* In₃Ga₃S₂Se₄ (#8), -3% uniaxial strain along [100], other dimensions held: r2SCAN+D3(BJ) theoretical energy band gap 1.01 eV
* CdI2-type hafnium(IV) sulfide, +2% uniaxial strain along [1-100], other dimensions held: HSE06@PBE theoretical energy band gap 1.79 eV [experimental value: unstrained HfS2 (P-3m1): band gap 1.9 eV]
* Cr2CGe (P63/mmc), on the lattice of Ti2CGe: DFT-PBEsol theoretical energy band gap 0.00 eV [experimental value: unstrained Cr2CGe (Cr2AlC type, P63/mmc): band gap 0 eV (a metal, no gap)]
* InGaO₃ (#148): DFT-PBEsol theoretical energy band gap 1.45 eV [experimental value: InGaO3 (β-Ga2O3 type, C2/m): band gap 3.3 eV (approximate)]
* GePb₃C₄ (#160), at 15 GPa: LAK theoretical energy band gap 0.00 eV
* Ti₄Y₂O₉ (#146): DFT-PBE theoretical energy band gap 0.00 eV
* SnZnS2 (Pm), -4.5% biaxial strain in the (010) plane: rev-vdW-DF2 theoretical energy band gap 0.00 eV
* TiIrO₄ (#65): LAK theoretical energy band gap 0.00 eV
* Cu5In (P-6m2): PBE+SOC theoretical energy band gap 0.00 eV
* TaMoS₂Se₂ (#156): DFT-r2SCAN theoretical energy band gap 0.00 eV
* Bi3SbTe6, sheet: DFT-HSE06 theoretical energy band gap 1.31 eV
* SrBiO₂I (#63), -1% biaxial strain in the (010) plane: DFT-PBEsol theoretical energy band gap 2.80 eV
* VWN2 (Amm2), +3% uniaxial strain along [001]: DFT-PBE theoretical energy band gap 0.00 eV
* HfZrSe3S3 (Pm): PBE+D3(BJ) theoretical energy band gap 0.27 eV
* BePbSSe (R3m): PBE0 theoretical energy band gap 2.19 eV
* pyrochlore cadmium pyrotantalate, +1% uniaxial strain along [110]: HSE06@PBE theoretical energy band gap 3.61 eV [experimental value: unstrained Cd2Ta2O7 (Fd-3m): band gap 3.35 eV]
* MgCoO₂ (#31), +2% biaxial strain in the (010) plane: LAK theoretical energy band gap 1.06 eV
* AlB₃N₄ (#25), at 1.5 GPa: HSE06@PBE theoretical energy band gap 3.72 eV
* Pb₂F₃Cl (#160): HSE06@PBE theoretical energy band gap 4.99 eV
* dialuminum trisulfide (#169), at 2 GPa: DFT-PBE theoretical energy band gap 2.97 eV [experimental value: Al2S3 (α, P61) at ambient pressure: band gap 4.1 eV (300 K)]
* CdMg₄STe₄ (#44): DFT-PBE theoretical energy band gap 1.60 eV
* fluorite-type LaH2 (Fm-3m), started as fluorite: PBEsol+SOC theoretical energy band gap 0.00 eV [experimental value: band gap 0 eV (a metal, no gap)]
* Sr₂ZrTiO₆ (#87), at 3 GPa: DFT-PBE theoretical energy band gap 2.60 eV
* vacancy-ordered double perovskite rubidium hexabromostannate(IV), +3% biaxial strain in the (110) plane, other dimensions held: PBE0@PBE theoretical energy band gap 3.10 eV
* Al2SeS (P63mc): mBJ theoretical energy band gap 1.98 eV
* GaBNP (#187): PBE+D3 theoretical energy band gap 0.82 eV
* In₂AlP₃ (#119), on the lattice of In2AlAs3: PBE0@PBE theoretical energy band gap 1.75 eV
* Si5C3Ge2 (I-4m2), -3% biaxial strain in the (001) plane: DFT (LDA) theoretical energy band gap 0.00 eV
* TaSbO₅ (#38): HSE06@PBE theoretical energy band gap 3.01 eV
* MgTaNbO₆ (#113), +3% biaxial strain in the (100) plane: DFT-HSE06 theoretical energy band gap 3.76 eV
* Mg2ZnO3 (Immm): PBE0@PBE theoretical energy band gap 5.50 eV
* Sn₃GeO₈ (#71), +0.5% biaxial strain in the (100) plane: TPSS theoretical energy band gap 1.14 eV